crystal, symmetry, theory, result, measured
cubic TiRe2Al, No. 225, r²SCAN, density 12.76 g/cm3; cohesion energy 6.05 eV atom⁻¹; DOS at the Fermi level 1.181 per eV per atom, -
monoclinic KGeI3, No. 9, r²SCAN+rVV10, frequency of the lowest Γ-point optical mode 26 cm-1; highest phonon frequency at Γ with the non-analytical term correction 172 cm-1; average frequency of the IR-active modes 63 cm-1, -
tetragonal AcAgSb2, No. 129, r²SCAN+rVV10, mean atomic volume 28 Å³/atom, -
trigonal K2PtC2, No. 164, r²SCAN, net magnetic moment μ 0.0 μB per atom, -
K2LaClF4, P4/mmm, r²SCAN+rVV10, mean atomic volume 19 Å³/atom, -
monoclinic Bi7Ni2I4, No. 12, r²SCAN+rVV10, formation energy per atom -0.2 eV atom⁻¹, -
SrTh(PO4)2, P-1, r²SCAN, mean atomic volume 13 Å³/atom, -
CsK2As7P4, P1, HSE, theoretical bandgap energy 2.2 eV, -
InGaS3, R3m, G0W0 with spin-orbit coupling, theoretical bandgap energy 2.6 eV, InGaS3 (P61): band gap = 2.73 eV (imaging spectroscopic ellipsometry)
BaIr2H7, Cmmm, anisotropic Eliashberg theory in r²SCAN, Tc within anisotropic Migdal-Eliashberg theory at the r2SCAN level 4.6 K, -
tetragonal TiAl2Ge, No. 139, r²SCAN, net magnetic moment μ 0.0 μB per atom, -
tetragonal LiBaAuSbAs, No. 129, r²SCAN, density 7.26 g/cm3; formation energy ΔEcp relative to the most competing phases 42 meV atom⁻¹; cohesion energy 3.33 eV atom⁻¹; DOS at the Fermi level 0.22 per eV per atom, -